Simulation summary

DFT (PBE) gives EuIrAl4Si2 (P4/mmm) a net magnetization of 0.00 μB per atom. Experiment gives it a saturation moment per atom of 0.875 μB (tetragonal ordered KCu4S3-type, single crystal, 2 K, isothermal magnetization).